Computed values

Experimentally, WSe2 (P63/mmc) has a thermal conductivity of 2.45 W/(m K) (along c, 295 K, time-domain thermoreflectance). According to rVV10, 2H-WSe₂ (remark: doubtful) has a c-axis lattice thermal conductivity at room temperature of 2.817 W/(m K). According to SOGGA, IrPt3 in I4/mmm has a density of states within about 0.2 eV of the Fermi energy of 1.527 states/eV per atom, an average band velocity magnitude at EF of 3.633 10⁵ m/s, a direction-averaged Drude plasma frequency of 7.001 eV, an ωp (basal plane) of 7.459 eV, an ωp ∥ c of 5.981 eV and an orientation-averaged ρλ product of 4.495 10⁻¹⁶ Ω m².